LiZnPO4 (R3): theory against experiment

Volume
- calculated, r²SCAN: 11.64 Å³/atom
- calculated, r²SCAN+rVV10: 11.51 Å³/atom
- experiment: 11.61 Å³/atom (293 K, diffraction)